Computed values

| formula | space group | observed | functional | result |
|---|---|---|---|---|
| ScCdInC₂ | P-4m2 | - | DFT-PBE | a-axis length 3.922 angstrom; unit-cell edge length c 5.638 angstrom; crystal density 5.671 g/cm^3; mean nearest-neighbor separation 2.407 angstrom; In–neighbour distance averaged over the 8 closest atoms 2.617 angstrom |
| LaFeO₃ | Pm-3m | LaFeO3 (Pnma): volume = 12.14 Å³/atom (275 K, diffraction) | DFT-PBEsol | mean atomic volume 11.0 A^3/atom |
| MoO3 | P4/nmm | MoO3 (molybdite, Pnma): formation enthalpy = -745.2 kJ/mol (298 K) | DFT-PBEsol | formation energy per atom -2.01 eV per atom |
| PtPdSi₂ | Pmn2₁ | - | DFT-PBE | N(E) within ~0.4 eV of E_F 0.264 states/eV per atom |